OFR2 gives a neutral Ni-on-Cu antisite (site 1 of 2) in Zr2RhNiCu2In2 (P-4m2) (32-atom cell, from the pure elements) (remark: doubtful: it includes the strain energy of another functional's geometry) a ΔE_f of -0.33 eV.
DFT (PBEsol) gives a neutral missing P atom (v_P) in La3P2S (P-3m1, no. 164) (54-atom cell, μ_i = μ_i(pure element)) a ΔE_f of 3.63 eV.
hybrid DFT (HSE06) predicts that the (110) surface of MoO2 (Fm-3m) (8.7 Å film) (remark: doubtful: two programs disagree under PBEsol) has a highest spin moment of any atom of 1.452 Bohr magnetons.
SCAN+rVV10 predicts that vanadium at the Mo position in Tl2MoO4 (thallous molybdate) (C2, no. 5) (1 out of 4) (remark: doubtful: it includes the strain energy of another functional's geometry) has an energy of substitution of 0.34 eV.
DFT (r2SCAN) predicts that a (110)-oriented CaInAs surface (P4/nmm, no. 129) (11.7 Å thick film) has a surface energy per unit area of 0.43 J/m².
rMS-RPBEl gives a neutral Te-on-I antisite in BiTeO3I (P21/c) (24-atom cell) a theoretical widest band gap in the vicinity of the Fermi level of 1.601 eV and a theoretical electronic gap between occupied and empty levels of 0.646 eV.
DFT (PBEsol) gives a neutral O vacancy in HfSiO4 (I41/amd) (36-atom cell, from the pure elements) a ΔE_f of 5.84 eV.
LDA+U predicts that UO2 (Fm-3m) has a highest spin moment of any atom of 2.004 Bohr magnetons. When it is measured, the ordered moment is 1.74 μB (for U).
DFT (r2SCAN) predicts that Hf3C2O (C2/m) has a formation enthalpy of -1.77 eV/atom.
DFT (r2SCAN) predicts that a neutral missing Sc atom (v_Sc) (4-fold site) in La3YSc2O9 (Cm, no. 8) (simulation box of 45 atoms) has a total magnetization of the cell of 1 Bohr magnetons and a highest spin moment of any atom of 0.559 Bohr magnetons.
PET-OMat-S+D3(BJ) (machine-learned potential) predicts that a neutral missing S atom (v_S) (6-fold site) in K2TiS3 (C2/c, no. 15) (24-atom cell, μ_i = μ_i(pure element)) has a ΔE_f of 2.84 eV.
hybrid DFT (HSE06) predicts that a (11-20)-oriented ordered Ga0.75Al0.25P0.5Sb0.5 surface (P3m1, no. 156) (4.1 Å thick film) has a theoretical band-gap energy of 2.20 eV.
DFT (PBEsol) predicts that ScNbSi (I4/mmm, no. 139) (remark: without LO-TO splitting) has a highest optical phonon frequency at Γ of 328 cm-1.
DFT (r2SCAN) predicts that Ca2Sc2Sb2P (I4/mmm, no. 139) has a cell parameter a of 4.878 Å, a c lattice constant of 16.07 Å, a crystallographic density D_x of 3.860 g/cm³, a ⟨d_NN⟩ of 2.746 Å and a minimum interatomic distance of 2.439 Å.
r2SCAN+D3(BJ) predicts that a (100)-oriented Cs2SnBrI3 surface (Immm, no. 71) (14.4 Å thick film) (remark: doubtful: the k-mesh, or the interpolation on it, may be too coarse) has a surface energy per unit area of 0.13 J/m².
DFT-LDA predicts that Ga5Al3Sb8 (Cm) has a theoretical widest band gap in the vicinity of the Fermi level of 0.253 eV and a theoretical electronic gap between occupied and empty levels of 0.253 eV.